First-principles data

At the HSE level, PaLuO₄ in P4₂/mmc shows a calculated direct band gap of 4.64 eV, a crystal density of 10.44 g cm⁻³ and an energy above the convex hull of competing phases of -119 meV atom⁻¹.
At the HSE level, Hf₅Ba₃O₁₃ in I4̄m2 shows a calculated direct band gap of 5.34 eV.
At the r2SCAN+U level, Mg₄CuO₅ in P1 shows a calculated direct band gap of 1.60 eV.
According to r2SCAN+rVV10, Al₂HgCu₂Te₅ in C222 has a calculated direct band gap of 1.04 eV.
At the HSE level, CuRbS₄ in C2/c shows a calculated direct band gap of 2.28 eV and a calculated band gap with SOC of 2.22 eV.
At the HSE level, PtPdS₄ in P2₁/c shows a calculated direct band gap of 1.98 eV.
At the HSE level, MgTe₂O₅ in Pbcn shows a calculated direct band gap of 3.37 eV and a calculated band gap with SOC of 3.32 eV.
At the HSE level, Ba3Ti2Ta2O12 in Pn-3m shows a calculated direct band gap of 3.39 eV, a crystal density of 6.97 g cm⁻³ and an energy above the convex hull of competing phases of 57 meV atom⁻¹.
At the HSE level, Ba₂(SO₄)₂·H₂O in P2₁/m shows a calculated direct band gap of 7.42 eV.
According to HSE, InLiF₄ in Pbcn has a calculated direct band gap of 6.66 eV.
At the r2SCANh level, CdCu₂SiTeS₃ in Cm shows a calculated direct band gap of 1.76 eV, a calculated band gap with SOC of 1.67 eV, a crystal density of 4.83 g cm⁻³ and an energy above the convex hull of competing phases of 52 meV atom⁻¹.
At the HSE level, Ge₁₁Si₆ in Imm2 shows a calculated direct band gap of 1.50 eV, a calculated band gap with SOC of 1.46 eV, a crystal density of 3.76 g cm⁻³ and an energy above the convex hull of competing phases of 45 meV atom⁻¹.
According to HSE, Ti₃MnO₈ in P4̄m2 has a calculated direct band gap of 1.94 eV, a crystal density of 4.10 g cm⁻³ and an energy above the convex hull of competing phases of 28 meV atom⁻¹.
According to HSE, tetragonal strontium carbide in I4/mmm has a calculated direct band gap of 3.80 eV.
According to HSE, WNbCsN₄ in R3̄m has a calculated direct band gap of 2.81 eV.
At the HSE level, CdSb2O6 in P2 shows a calculated direct band gap of 2.51 eV and a calculated band gap with SOC of 2.43 eV. Measurements on CdSb2O6 (P-31m) find an optical gap of 3.48 eV (at an unstated temperature, from a diffuse-reflectance Tauc plot, on a powder).
At the HSE level, K₂H₂C(OH)₂ in P1̄ shows a calculated direct band gap of 4.89 eV.
According to HSE, LiKO in Pnma has a calculated direct band gap of 4.13 eV, a crystal density of 2.27 g cm⁻³ and an energy above the convex hull of competing phases of 4 meV atom⁻¹.
At the HSE level, Ba2Bi2O5 in P21/c shows a calculated direct band gap of 3.10 eV, a calculated band gap with SOC of 2.96 eV, a crystal density of 7.46 g cm⁻³ and an energy above the convex hull of competing phases of 28 meV atom⁻¹.
At the HSE level, Al₃GaTe₄ in P3m1 shows a calculated direct band gap of 2.13 eV and a calculated band gap with SOC of 1.35 eV.
At the r2SCANh level, AlVO4 in P3121 shows a calculated direct band gap of 4.99 eV, a crystal density of 2.55 g cm⁻³ and an energy above the convex hull of competing phases of 30 meV atom⁻¹.
At the HSE level, CsNaS in P63/mmc shows a calculated direct band gap of 3.17 eV and a calculated band gap with SOC of 3.15 eV.
At the HSE level, CuLiP₂N₄ in I4̄ shows a calculated direct band gap of 4.07 eV.
According to r²SCAN, lithium aluminum oxide in Fd3̄m has a calculated direct band gap of 7.39 eV.
At the HSE level, VSn₃Mg₇LiO₁₆ in P2 shows a calculated direct band gap of 3.52 eV.
According to r2SCAN+rVV10, Sc₂LiPSe₂ in P3̄m1 has a calculated direct band gap of 1.49 eV.
At the HSE level, Al₂Mg₂Se₅ in C2 shows a calculated direct band gap of 3.40 eV and a calculated band gap with SOC of 3.24 eV.
According to r2SCAN+U, nickel orthotellurate in Ia3̄ has a calculated direct band gap of 2.26 eV. In the lab, Ni3TeO6 (R3) shows an optical gap of 2.6 eV (roughly, the onset of strong interband transitions, at 4.2 and 300 K, from optical transmittance, on a single crystal).
According to HSE, BeMgTe₂ in I4̄2d has a calculated direct band gap of 2.86 eV, a calculated band gap with SOC of 2.58 eV, a crystal density of 4.35 g cm⁻³ and an energy above the convex hull of competing phases of 39 meV atom⁻¹.
According to HSE, La3InSe6 in P21212 has a calculated direct band gap of 1.42 eV.
At the HSE level, V₄Ba₃O₁₃ in C2/c shows a calculated direct band gap of 4.62 eV.
At the HSE level, BiLaOSe₂ in P4/nmm shows a calculated direct band gap of 1.03 eV and a calculated band gap with SOC of 0.44 eV.